With TM, we obtain for SnHg3S4 (P-43m, No. 215) a hole eff. mass (directional harmonic avg.) of 0.927 m0.

Calculations on HfVPd2Si4 (P4/mmm, No. 123) with PET-MAD-S 1.6 (machine-learned potential) yield a formation energy per atom of -0.42 eV atom⁻¹.

With HSE06+BSE, we obtain for SrLa2O4 (Fd-3m, No. 227) a BSE refractive index at 589 nm of 1.957.

Calculations on ordered In0.5Ga0.5Br3 (C2, No. 5) with HSE06+D3(BJ) yield a computed Eg^dir of 3.797 eV, a hole eff. mass (directional harmonic avg.) of 1.407 m0, a Hill-averaged shear modulus GH of 10.10 GPa, a Young's modulus (Voigt–Reuss–Hill average) of 25.64 GPa and a νH of 0.270.

Calculations on AgCuAl2 (R3m, No. 160) with GGA-PBEsol yield a mean atomic volume of 14.8 Å³/atom.

With HISS, we obtain for MgNi2Al (P4/mmm) a mean atomic volume of 12.6 Å³/atom.

With GGA-PBEsol, we obtain for SrIrRhS6 (P312) a mass per unit volume of 5.372 g/cc, a mean NN distance of 2.416 Å, a cell length a of 6.519 Å, a c lattice constant of 4.830 Å and a mean distance between the sulfur site and the 2 closest atoms of 2.364 Å.

With optB86b-vdW, we obtain for γ′-Ni3Al (Pm-3m, No. 221) (+2% uniaxial strain along [001]) a lowest optical-branch frequency at the BZ center (negative for an imaginary mode) of 197.6 cm⁻¹.

Calculations on Al (R-3m, No. 166) with GGA-PBEsol yield a density of electronic states g(E) within roughly 0.4 eV on either side of the Fermi level of 0.393 states/eV per atom and a highest zone-center phonon frequency of the computed cell of 279.9 cm⁻¹.

With r2SCAN+rVV10, we obtain for MgAu2F8 (C2/m, No. 12) (remark: without LO-TO splitting) a maximum zone-center phonon frequency (no LO-TO splitting) of 616 cm⁻¹.

Calculations on Na2Rh (Fm-3m, No. 225) (at 2 GPa) with r²SCAN (remark: doubtful: the run may have ended in a false, metastable or unconverged electronic or spin state) yield a lowest optical-branch frequency at the BZ center (negative for an imaginary mode) of 165.8 cm⁻¹.

With GGA-PBEsol, we obtain for SrCoO6Br (P312, No. 149) a hole eff. mass (directional harmonic avg.) of 3.168 m0, a Hill-averaged shear modulus GH of 55.25 GPa, a Young's modulus (Voigt–Reuss–Hill average) of 142.2 GPa, a c11 of 239.8 GPa and a c12 of 97.62 GPa.

With r2SCAN+SOC, we obtain for L12 NiPt3 a density of electronic states g(E) within roughly 0.2 eV on either side of the Fermi level of 1.337 states/eV per atom, a largest on-site spin moment of 0.969 μ_B and a maximum on-site orbital magnetic moment (absolute value) of 0.079 μ_B.

With PET-MAD-S 1.6 (machine-learned potential), we obtain for Hg6SSe4Te (P3m1, No. 156) a lowest optical-branch frequency at the BZ center (negative for an imaginary mode) of 15.52 cm⁻¹.

With MACE-MPA-0 (machine-learned potential), we obtain for Mg2In (Pmmn, No. 59) a bulk elastic modulus of 37 GPa.

Calculations on ordered Zn0.5Hg0.5TiO3 (R3, No. 146) (-1.2% uniaxial strain along [0001]) with GGA-PBEsol yield a strain energy per atom of 0.800 meV per atom and a uniaxial stress (tension positive) of -1.925 GPa.

In experiments on TaPt (phase not stated), the band gap is 0 eV (a metal, no gap). With DFT-LDA, we obtain for TaPt (Pmma, No. 51) a computed Eg of 0.00 eV.

With SG4, we obtain for Zr3B4 (Immm, No. 71) (on the lattice of Ti3B4) a density of electronic states g(E) within roughly 0.2 eV on either side of the Fermi level of 0.399 states/eV per atom.

With PBEsol+SOC, we obtain for Mn3PtN (P-4m2) a density of electronic states g(E) within roughly 0.4 eV on either side of the Fermi level of 0.815 states/eV per atom, a largest on-site spin moment of 2.784 μ_B and a maximum on-site orbital magnetic moment (absolute value) of 0.046 μ_B.

With SOGGA11, we obtain for WMoNiAl (F-43m, No. 216) a formation energy per atom of -0.06 eV atom⁻¹.

Calculations on GaAl2As3 (C222, No. 21) with r²SCAN (remark: without LO-TO splitting) yield a maximum zone-center phonon frequency (no LO-TO splitting) of 386 cm⁻¹.

With GGA-PBEsol, we obtain for Al3NAs2 (I-4m2, No. 119) (at 8 GPa) a lowest optical-branch frequency at the BZ center (negative for an imaginary mode) of 63.89 cm⁻¹, an average lattice thermal conductivity at 300 K of 13.20 W m⁻¹ K⁻¹, a lattice thermal conductivity perpendicular to the c axis at 300 K of 16.90 W m⁻¹ K⁻¹ and a direction-averaged lattice contribution to the thermal conductivity at 300 K with every element isotopically pure of 13.20 W m⁻¹ K⁻¹.

Experiment gives unstrained GeO2 (P42/mnm) a volume of 9.21 Å³/atom (diffraction). With r²SCAN, we obtain for alpha-cristobalite GeO2 (-1% biaxial strain in the (100) plane) a mean atomic volume of 14.5 Å³/atom.

In experiments on unstrained SiC (F-43m), the volume is 10.35 Å³/atom (diffraction). Calculations on zinc-blende SiC (+1% biaxial strain in the (110) plane) with GGA-PBEsol yield a mean atomic volume of 10.5 Å³/atom.

Calculations on AuLaO2 (R-3m, No. 166) with optPBE-vdW (remark: without LO-TO splitting) yield a maximum zone-center phonon frequency (no LO-TO splitting) of 604 cm⁻¹.

Calculations on ordered Lu2TiMg0.5Zn0.5N (I4/mmm, No. 139) (on the lattice of Sc4Ti2MgZnN2) with r²SCAN yield a mean NN distance of 2.328 Å and a mean distance between the lutetium site and the 2 closest atoms of 2.210 Å.

Calculations on ordered HgSe0.75Te0.25 (R-3m, No. 166) with HISS yield a computed Eg of 0.00 eV.

Calculations on Au2GeS3 (Cmc21, No. 36) with GGA-PBEsol yield a formation energy per atom of -0.15 eV atom⁻¹.

Calculations on ordered Ba0.25Sr0.5Ca0.25O (P4/mmm, No. 123) with r2SCAN+D3(BJ)-ATM yield a conduction-band effective mass of 0.53 m0.

With HISS, we obtain for RbLiTeF6 (P312) (remark: doubtful) a hole eff. mass (directional harmonic avg.) of 6.795 m0.

Calculations on LiSrP (Cmcm, No. 63) with GGA-PBEsol yield a Debye temperature (elastic) of 411.1 K.

With r²SCAN, we obtain for ZrMoC2 (R3m, No. 160) a mean atomic volume of 11.7 Å³/atom.